Calculated properties

CuAl7 (C2/m), -1.2% biaxial strain in the (001) plane by EAM (force field) -> energy relative to the unstrained cell 3.542 meV/atom, mean in-plane stress, positive in tension -3.279 GPa
B31 MnP, +3% uniaxial strain along [010] by PBE -> net moment 0.7 μB/atom; vs measured: unstrained MnP (Pnma): saturation moment per atom 0.6 μB
B2 TiCo (#221) by MEAM (force field) -> volume 12 Å³/atom
SmCrGe3 (#194) by PBE -> lattice constant a 6.129 Å, lattice constant c 5.704 Å
GeSi14C (P3m1), -0.8% uniaxial strain along [11-20] by PBEsol -> lattice constant a 3.750 Å, lattice constant c 24.93 Å, density 2.628 g/cm³, mean distance to the nearest neighbour 2.263 Å, shortest distance from Si to its first shell of neighbours 1.927 Å, longest distance from Si to its first shell of neighbours 2.393 Å
BO2N, two-dimensional (2D) nanosheet, -0.5% uniaxial strain in its plane, at right angles to a shortest lattice vector by PBEsol -> lattice constant a 2.334 Å, lattice constant b 2.736 Å, mean distance to the nearest neighbour 1.434 Å, height between the outermost atoms 2.622 Å, shortest distance from O to its first shell of neighbours 1.370 Å, longest distance from O to its first shell of neighbours 1.497 Å
Cu3Al5 (#6), +1% uniaxial strain along [100] by MACE-MPA-0 (machine-learned potential) -> energy relative to the unstrained cell 0.357 meV/atom, uniaxial stress, positive in tension 0.785 GPa
NaKNiF4 (I4mm) by LAK -> net moment 0.3 μB/atom
ordered W0.5Mo0.5 (#141) by revTPSS -> density of states within about 0.4 eV of the Fermi level 0.558 states/eV per atom
NbMnCoAl (F-43m), -0.5% biaxial strain in the (001) plane by PBEsol -> density 7.654 g/cm³, mean distance to the nearest neighbour 2.544 Å, shortest distance from Co to its first shell of neighbours 2.544 Å, longest distance from Co to its first shell of neighbours 2.544 Å, strain normal to the (001) plane 0.382 %
CuPS2 (#38) by PBE+D3 -> volume 16 Å³/atom
Be3Mn (#221) by LDA -> density of states within about 0.2 eV of the Fermi level 0.549 states/eV per atom, mean Fermi velocity 2.703 10⁵ m/s, spin polarisation near the Fermi level 61.46 %, largest spin moment on one atom 0.750 μB
IrCu3 (Fm-3m) by PBE (remark: without LO-TO splitting) -> top optical phonon 212 cm-1
MgCdHF3 (#63), +1% biaxial strain in the (001) plane by GLLB-SC -> computed smallest direct gap 7.366 eV
orthorhombic GeS, -1.2% biaxial strain in the (100) plane by rev-vdW-DF2 -> lattice constant a 10.61 Å, lattice constant b 3.640 Å, lattice constant c 4.227 Å, density 4.259 g/cm³, mean distance to the nearest neighbour 2.455 Å, shortest distance from Ge to its first shell of neighbours 2.455 Å; vs measured: GeS (Pnma): a = 10.44, b = 3.65, c = 4.3 Å (diffraction, on the paper's own axes); unstrained GeS (orthorhombic, Pnma): density 4.24 g/cm³ (single crystal, calculated from X-ray cell)
K2CdSe2O6 (R-3m), +0.5% biaxial strain in the (0001) plane by HSE06@PBE -> computed band gap 5.0 eV; vs measured: unstrained K2CdSe2O6 (R-3m): band gap 4.77 eV (powder, UV-vis diffuse reflectance)
Cs2AgAlI6 (#123) by PET-OMAD-S (machine-learned potential) (remark: without LO-TO splitting) -> top optical phonon 303 cm-1
Ga2SeS, sheet by PBE+D3(BJ) (remark: doubtful) -> electron affinity 3.7 eV
CuHgS2 (P-6m2) by SevenNet-0 (machine-learned potential) (remark: doubtful: it includes the strain energy of another functional's geometry) -> energy of formation 0.0 eV/atom
SrSc2HfO6 (#26) by r²SCAN (remark: doubtful) -> hole mass (harmonic mean over directions) 1.688 m_e
TiCo3Al2 (P-3m1) by EAM (force field) -> elastic constant C11 179.4 GPa, elastic constant C12 96.16 GPa, elastic constant C13 71.03 GPa, elastic constant C33 212.8 GPa, elastic constant C44 17.02 GPa
Li8GeO6 (#148) by rigid-ion Morse (force field) -> bulk modulus 143 GPa
wurtzite InN (#186) by SevenNet-0+D3(BJ) (machine-learned potential) -> volume 16 Å³/atom; vs measured: volume 15.39 Å³/atom (diffraction)
ScInN2 (P3m1) by PBEsol -> mean electron mass 0.20 m_e
ordered Ni3Ga0.5Al0.5 (#123), +1% biaxial strain in the (001) plane by PBEsol -> strain normal to the (001) plane -1.292 %
CsBr (#221), on the lattice of CsCl by PBEsol -> Poisson's ratio (Hill average) 0.275, longitudinal speed of sound in a polycrystal 3.088 km/s, transverse speed of sound in a polycrystal 1.720 km/s, elastic Debye temperature 176.7 K; vs measured: unstrained CsBr (CsCl structure, Pm-3m): longitudinal speed of sound 2.464 km/s (polycrystal, derived from elastic constants and density, VRH average), transverse speed of sound 1.393 km/s (polycrystal, derived from elastic constants and density, VRH average); unstrained CsBr (Pm-3m): Poisson's ratio 0.27 (isotropic value compiled from measured elastic data), Debye temperature 136 K (from elastic constants)
LiNb2O5 (#62), on the lattice of LiV2O5 by r²SCAN -> mean distance to the nearest neighbour 1.869 Å, mean distance from the Nb site to its first shell of neighbours 1.862 Å
In2Ga3P2As3 (#44), -4.5% uniaxial strain along [001] by PBEsol -> computed smallest direct gap 0.385 eV
fluorite-type Al2Cu (Fm-3m) by MACE-MPA-0 (machine-learned potential) -> longitudinal speed of sound in a polycrystal 6.475 km/s, transverse speed of sound in a polycrystal 3.598 km/s, elastic Debye temperature 472.0 K; vs measured: Al2Cu (I4/mcm): Debye temperature 402 K (single crystal, from elastic constants, pulse-echo-overlap elastic constants at 4.2 K)
YTaBr7Cl (P1), -2.4% biaxial strain in the (100) plane by LDA -> volume 27 Å³/atom
PtSe2, two-dimensional (2D) nanosheet, +4% uniaxial strain in its plane, at right angles to a shortest lattice vector, other dimensions held by PBEsol -> ionization energy 5.6 eV
V12AlSn3 (Pmmm), +1.5% biaxial strain in the (100) plane by PET-OMat-S (machine-learned potential) -> volume 15 Å³/atom